{"compound": "CrFeBr6", "system": "two-dimensional crystal, in-plane εxx = εyy = -0.8%", "method": "DFT (PBEsol)", "remark": "not the ground state", "average nearest-neighbour interatomic distance [angstrom]": 2.479, "z_max − z_min of the atomic positions [angstrom]": 2.891, "shortest Fe–neighbor distance in the first coordination shell [angstrom]": 2.520, "maximum distance from Fe to its first-shell neighbors [angstrom]": 2.520}
{"compound": "monoclinic Ga5P2As2Sb", "space_group": "Cm, #8", "system": "+2% isotropic strain within the (001) plane", "method": "HSE06@PBE", "calculated direct band gap [eV]": 1.169}
{"compound": "Sr2CuO2I2", "system": "two-dimensional crystal, in-plane εxx = εyy = +1%", "method": "PBE+D3(BJ)", "remark": "doubtful", "density of states within about 0.2 eV of the Fermi energy [states/eV per atom]": 0.149}
{"compound": "trigonal ScGa3Al2N6", "space_group": "P3m1, #156", "method": "DFT (PBEsol)", "lowest optical-branch frequency at the BZ center (negative for an imaginary mode) [cm^-1]": 68.32, "mean high-frequency relative permittivity": 5.680}
{"compound": "trigonal Ti4SSe7", "space_group": "P3m1, #156", "system": "fixed Mo4SSe7 cell", "method": "GFN1-xTB (tight binding)", "remark": "doubtful: it relaxed to a cell whose proportions differ from the given one's by over 8%", "density of states within about 0.4 eV of the Fermi energy [states/eV per atom]": 1.111}
{"compound": "monoclinic CrTiCN", "space_group": "Cm, #8", "system": "+1.2% isotropic strain within the (001) plane", "method": "DFT (PBEsol)", "unit-cell parameter a [angstrom]": 5.122, "unit-cell edge length b [angstrom]": 3.027, "c [angstrom]": 5.020, "density [g/cm3]": 5.730, "average nearest-neighbour interatomic distance [angstrom]": 2.065, "shortest Ti–neighbor distance in the first coordination shell [angstrom]": 2.096}
{"compound": "tetragonal Cd2CrO4", "space_group": "I4/mmm, #139", "method": "DFT (PBEsol)", "density of states within about 0.2 eV of the Fermi energy [states/eV per atom]": 0.324, "spin polarization near the Fermi level [%]": 84.24, "maximum site-projected spin moment [μB]": 1.478}
{"compound": "trigonal MgCd5Se6", "space_group": "P3m1, #156", "method": "DFT (PBEsol)", "atomic volume [A^3/atom]": 27.9}
{"compound": "cubic CaTiO3", "space_group": "Pm-3m", "method": "r2SCAN meta-GGA", "isotropic shear modulus μ (Hill approximation) [GPa]": 116.5, "polycrystalline Young's modulus (Hill) [GPa]": 291.3, "elastic stiffness c11 [GPa]": 372.1, "elastic stiffness c12 [GPa]": 106.0, "elastic stiffness c44 [GPa]": 106.5, "measured": "CaTiO3 (Pnma): shear modulus 106 GPa (ultrasonic interferometry)"}
{"compound": "tetragonal TaWRu3Co3", "space_group": "P4mm, #99", "system": "+0.75% isotropic strain within the (001) plane", "method": "revTPSS", "calculated E_gap [eV]": 0.00}
{"compound": "W3VSe2Te6", "space_group": "Pm", "method": "PBE+D3(BJ)", "formation energy per atom [eV per atom]": -0.24}
{"compound": "Cd2HgSTe2", "space_group": "P3m1", "method": "DFT (PBE)", "isotropic shear modulus μ (Hill approximation) [GPa]": 13.03, "polycrystalline Young's modulus (Hill) [GPa]": 35.08, "elastic stiffness c11 [GPa]": 58.55, "elastic stiffness c12 [GPa]": 29.15, "elastic stiffness c13 [GPa]": 25.40, "elastic stiffness c33 [GPa]": 65.20}